MgZr2Rh [P4mm], uniaxial strain ε = +1.5% along [110] by PBEsol (remark: without LO-TO splitting) → top zone-centre optical mode 284 cm-1
ordered Si0.5Ge0.5 [Fmmm], under 1 GPa by r2SCAN (remark: without LO-TO splitting) → top zone-centre optical mode 503 cm-1; vs measured: Si0.5Ge0.5 (diamond-type random alloy, Fd-3m): highest zone-centre phonon = 490 cm⁻¹ (film, 300 K, Raman scattering)
LaZnPO [R-3m] by PBEsol (remark: without LO-TO splitting) → top zone-centre optical mode 412 cm-1
WCoGe [P63mc] by HSE06 (remark: without LO-TO splitting) → top zone-centre optical mode 280 cm-1
Li2InBr3 [P-4m2], under 4 GPa by PBEsol (remark: without LO-TO splitting) → top zone-centre optical mode 461 cm-1
SrCu2SiSe2Te2 [C2] by HSE06 (remark: without LO-TO splitting) → top zone-centre optical mode 411 cm-1
La2CuGaAl6 [P4mm] by PET-OMat-S (machine-learned potential) (remark: without LO-TO splitting) → top zone-centre optical mode 335 cm-1
chalcopyrite CuTlTe2, -1% biaxial strain parallel to (001) by PBEsol (remark: without LO-TO splitting) → top zone-centre optical mode 187 cm-1